Simulation summary

formula; space group; case; method; calculated bandgap energy [eV]; expt.
Ga2SbPAs2; Imm2; -; HSE06; 0.00; -
Ba₂HgS₃; Pnma, No. 62; -; GW (G₀W₀@r²SCAN); 2.48; -
FeO2I; C2/m; -; HSE06; 0.00; -
ordered Mg₀.₅Cd₀.₂₅Hg₀.₂₅Te; I4̄, No. 82; +1.5% biaxial strain in the (001) plane; TASK; 2.20; -
Au₂LaLi₂; I4/mmm, No. 139; -; PBEsol+D3(BJ); 0.00; -
Ba₃BiO; Pm3̄m, No. 221; -1% biaxial strain in the (111) plane; WC; 0.00; -
C₁₆H₁₂N₂O₈PtS₄; P1̄, No. 2; -; HISS+SOC; 2.27; -
Ag₂IrMn₃; Pm, No. 6; -; HSE06; 0.00; -
Mg2SnHg2S5; R3m; at 12 GPa; revTPSS; 0.00; -
Cd2Hg5S4Se3; R3m; -; PBEsol; 0.00; -
Ba₂NbO₆Tl; R3̄, No. 148; -0.8% uniaxial strain along [0001]; r2SCAN; 2.66; -
Ta2Mn3Au; P63/mmc; -; AM05; 0.00; -
FeP₂Ru; P2₁/m, No. 11; -; SCAN+rVV10; 0.00; -
AlAs₅Ga₆N₂; Cm, No. 8; -2.4% uniaxial strain along [010]; HSE06; 0.68; -
Ga₂Te₅; I4/m, No. 87; -; mBJ; 1.47; Ga2Te5 (I4/m): smallest direct gap = 1.36 eV (film, optical absorption corrected for scattering)
MgNSc₂; P6₃/mmc, No. 194; -3% biaxial strain in the (0001) plane; MS1; 0.00; -
As₂Ba₂Hg; Cmc2₁, No. 36; -2.4% biaxial strain in the (001) plane, other dimensions held; HSE06; 0.70; -
C₂₄H₁₆S₂; P2₁/c, No. 14; at 1.5 GPa; HSE06+D3; 2.35; -
ordered Hf₀.₅Ti₁.₅CN; R3̄m, No. 166; -; HISS; 0.00; -
CuSc₂Ti; P4/mmm, No. 123; -0.5% uniaxial strain along [001]; LDA; 0.00; -
NbW3Co8; P-4m2; -; PBEsol+DMFT; 0.00; -
CuAu-ordered AlCuS₂; -; -; DD-RSH-CAM; 3.35; AlCuS2 (I-42d): band gap = 3.49 eV (300 K, optical)
CuPtRuTa; Pmmm, No. 47; -; HSE06; 0.00; -
Al₅Ir₃Pt₂; P4/mmm, No. 123; -; HSE06; 0.00; -
N₂Sn₃Zn; P6₃/mmc, No. 194; -; r2SCAN; 0.00; -
I₂La₂Pb; R3̄m, No. 166; -0.5% biaxial strain in the (001) plane; LDA; 0.28; -
SrMoO4; I41/a; at 16 GPa; PBEsol; 3.65; -
AsCl3; R-3; at 1.5 GPa; B1WC; 4.74; -
D019 Co₃W; P6₃/mmc, No. 194; -2.4% biaxial strain in the (0001) plane; HSE06; 0.00; -
ClGeH₃; Cmc2₁, No. 36; -; r²SCAN+D3(BJ); 5.18; -
Cu₂O₂Sr; I4₁/amd, No. 141; -; HSEsol; 3.22; band gap = 3.3 eV
O₃Sc₂; Pbcn, No. 60; on the lattice of In2O3; PBE0; 5.98; unstrained O3Sc2 (cubic, Ia-3): band gap = 6.0 eV